DFT results

Q: What does HSEsol give for tetragonal CdO<sub>2</sub>Sn [P4/nmm, #129] (at 2 GPa)?
A: The calculated E<sub>gap</sub> is 1.66 eV.

Task: estimate the rev-vdW-DF2 result for monoclinic ordered In<sub>0.25</sub>Ga<sub>0.75</sub>Se [Cm, #8] (+0.8% biaxial strain in the (100) plane) (remark: doubtful: the gap is so narrow that the bands may be inverted).
Answer: m<sub>e</sub>* 0.06 m_e

Task: estimate the DFT (r2SCAN) result for tetragonal HfO<sub>6</sub>Pb<sub>2</sub>Ti [P4/mmm, #123] (at 6 GPa).
Answer: average volume per atom 12.8 Å³ per atom

Task: estimate the GLLB-SC result for hexagonal O<sub>2</sub>Si [P6<sub>4</sub>22, #181] (+1.5% uniaxial strain along [1-100]) (remark: doubtful).
Answer: direction-averaged hole mass m<sub>h</sub> (harmonic mean) 3.036 m_e

Experimentally, NiSi2 (Fm-3m) at ambient pressure has a plasma energy of 4.6 eV (Drude fit to optical constants).
Q: What does DFT (LDA) give for CaF2-type NiSi<sub>2</sub> (at 16 GPa)?
A: The density of states N(E) averaged over approximately E<sub>F</sub> ± 0.2 eV is 0.281 states/eV per atom, the mean Fermi velocity ⟨v<sub>F</sub>⟩ is 6.180 10⁵ m/s, the Drude plasma energy ħω_p averaged over directions is 5.395 eV and the ρ<sub>0λ</sub> averaged over transport directions is 13.17 10⁻¹⁶ Ω m².

Task: estimate the PET-OMat-S (machine-learned potential) result for rhombohedral Al<sub>5</sub>Ta [R-3c, #167] (+2.25% uniaxial strain along [0001]).
Answer: average volume per atom 16.5 Å³ per atom

Q: What does DFT (r2SCAN) give for Cr2Tl [I4/mmm] (-1.5% biaxial strain in the (001) plane)?
A: The density of states N(E) averaged over approximately E<sub>F</sub> ± 0.2 eV is 0.763 states/eV per atom, the mean Fermi velocity ⟨v<sub>F</sub>⟩ is 3.604 10⁵ m/s, the strain energy E<sub>s</sub> is 4.265 meV atom⁻¹ and the ⟨σ<sub>∥</sub>⟩ (tension positive) is -2.951 GPa.

Q: What does DFT (LDA) give for NaAgTe [P4/nmm] (remark: without LO-TO splitting)?
A: The maximum zone-center phonon frequency (no LO-TO splitting) is 159 cm^-1.

Task: estimate the DFT (PBEsol) result for antiperovskite La3InN [Pm-3m] (-1% biaxial strain in the (001) plane).
Answer: density of states N(E) averaged over approximately E<sub>F</sub> ± 0.2 eV 0.515 states/eV per atom, strain energy E<sub>s</sub> 2.789 meV atom⁻¹ and ⟨σ<sub>∥</sub>⟩ (tension positive) -1.682 GPa

Q: What does DFT (PBE) give for rhombohedral AlCo [R-3m, #166] (spins alternating (10-11) planes)?
A: The density of states N(E) averaged over approximately E<sub>F</sub> ± 0.4 eV is 1.085 states/eV per atom, the maximum local spin moment is 0.000 μ_B and the energy relative to the ferromagnetically initialized state is 20.11 meV per Co atom.

Q: What does GW (G0W0@PBE) give for MoSeTe [R3m]?
A: The calculated E<sub>gap</sub> is 0.81 eV.

Task: estimate the PBE+D3 result for Au5Bi [R32] (+1.6% uniaxial strain along [1-100]).
Answer: average volume per atom 19.6 Å³ per atom

Q: What does DFT (r2SCAN) give for Hf3C2N [C2/m] (+0.75% biaxial strain in the (010) plane)?
A: The unit cell dimension a is 14.26 angstrom, the unit-cell edge length b is 3.238 angstrom, the c-axis lattice parameter is 6.556 angstrom, the mass density is 12.93 g/cm³, the average nearest-neighbor distance is 2.292 angstrom and the minimum first-shell distance around Hf is 2.277 angstrom.

Task: estimate the rSCAN result for orthorhombic Al<sub>8</sub>Cu<sub>2</sub>IrNi<sub>5</sub> [Cmmm, #65] (+2.4% uniaxial strain along [100]).
Answer: density of states N(E) averaged over approximately E<sub>F</sub> ± 0.4 eV 0.349 states/eV per atom

Measurements on NbO4Y (C2/c) find a volume of 12.22 Å³/atom (diffraction).
Q: What does DFT (PBEsol) give for monoclinic NbO<sub>4</sub>Y [P2/c, #13]?
A: The average volume per atom is 12.0 Å³ per atom.

Task: estimate the DFT (LDA) result for orthorhombic ordered Ta<sub>0.5</sub>Nb<sub>0.5</sub>Sb [Imm2, #44].
Answer: E<sub>f</sub> -0.12 eV/atom

Q: What does DFT (PBE) give for rhombohedral SnTe<sub>2</sub>Zn [R-3m, #166]?
A: The calculated E<sub>gap</sub> is 0.00 eV.

Q: What does rev-vdW-DF2 give for orthorhombic CrO<sub>6</sub>W [Amm2, #38]?
A: The average volume per atom is 13.6 Å³ per atom.

Task: estimate the DFT (PBEsol) result for orthorhombic AlAs<sub>3</sub>Ga<sub>2</sub> [Imm2, #44] (+2% biaxial strain in the (001) plane).
Answer: direction-averaged hole mass m<sub>h</sub> (harmonic mean) 0.103 m_e, strain energy E<sub>s</sub> 5.900 meV atom⁻¹ and ⟨σ<sub>∥</sub>⟩ (tension positive) 2.087 GPa

Q: What does DFT (PBE) give for rhombohedral CoMo [R-3m, #166] (-1.5% biaxial strain in the (0001) plane)?
A: The average volume per atom is 13.1 Å³ per atom.

Task: estimate the HSE06@PBE result for rhombohedral KLaTe<sub>2</sub> [R-3m, #166] (+2% uniaxial strain along [1-100]).
Answer: calculated direct band gap 2.887 eV

Task: estimate the GW (G0W0@PBE) result for cubic CsPbBr3 [Pm-3m].
Answer: calculated E<sub>gap</sub> 2.49 eV

Task: estimate the MACE-MPA-0 (machine-learned potential) result for SnSi7 [P21/m].
Answer: average volume per atom 22.0 Å³ per atom

Q: What does DFT (PBE) give for orthorhombic Si<sub>8</sub>TaW<sub>3</sub> [Pmmm, #47] (+3% biaxial strain in the (001) plane, other dimensions held)?
A: The density of states N(E) averaged over approximately E<sub>F</sub> ± 0.4 eV is 0.228 states/eV per atom, the strain energy E<sub>s</sub> is 36.23 meV atom⁻¹ and the ⟨σ<sub>∥</sub>⟩ (tension positive) is 12.96 GPa.